Calculated properties

formula  symmetry  case  measured  method  remark  result
Pt₄Y₃Si₄  Immm, #71  (114) surface  -  r²SCAN  -  vacuum work function 4.01 eV
Al₅Ge  Cmmm, #65  (111) surface  -  r²SCAN  -  specific surface energy 0.86 J m-2
Ni₅GeSi  P4/mmm, #123  (112) surface  -  r²SCAN  on (112), next to Ni  energy barrier for dissociating gaseous H₂O on the surface (r²SCAN) 0.09 eV; dissociation barrier of adsorbed H₂O (r2SCAN) 0.70 eV; r2SCAN transition-state energy for H₂O dissociation 0.092 eV; r2SCAN final-state (FS) energy of H₂O split into neighbouring adsorbates -0.97 eV
WNb  Cmmm, #65  (010) surface  -  the study of adsorption in BEEF-vdW (on RPBE's structures)  -  BEEF-vdW ensemble spread of the O* binding energy 0.19 eV; BEEF-vdW ensemble spread of the N* binding energy 0.14 eV; BEEF-vdW ensemble standard deviation of E_ads(N) − E_ads(O) 0.20 eV
Zn₂SiSe₄  I-4, #82  (001) surface  -  r²SCAN  -  specific surface energy 0.50 J m-2
Al16Ti7TaO40  Fmm2  -  -  r²SCAN  -  elastic shear modulus 101 GPa; Young's modulus E 260 GPa
calcium titanium trioxide  R3c, #161  -  CaTiO3 (Pnma): bulk modulus = 171 GPa (high-pressure diffraction)  r²SCAN  -  compression modulus 150 GPa
TiAs₄O₁₂  Pbcn, #60  -  -  r²SCAN  -  crystal density 3.31 g/cm^3; energy relative to competing phases 76 meV/atom; crystal binding energy relative to isolated atoms 4.49 eV atom⁻¹
ZrHf₂O  Cc, #9  -  -  r²SCAN+rVV10  -  enthalpy of formation -1.52 eV atom⁻¹
TiY₁₅Ge₁₆O₅₆  Cm, #8  -  -  r²SCAN  -  enthalpy of formation -2.82 eV atom⁻¹
YSbSe₃  Pnma, #62  -  -  r²SCAN+D4  -  magnetic moment per atom 0.00 μ_B/atom
zircon-type CrTmO₄  -  -  volume = 12.74 Å³/atom (diffraction)  HSE06  -  atomic volume 12.6 Å³ per atom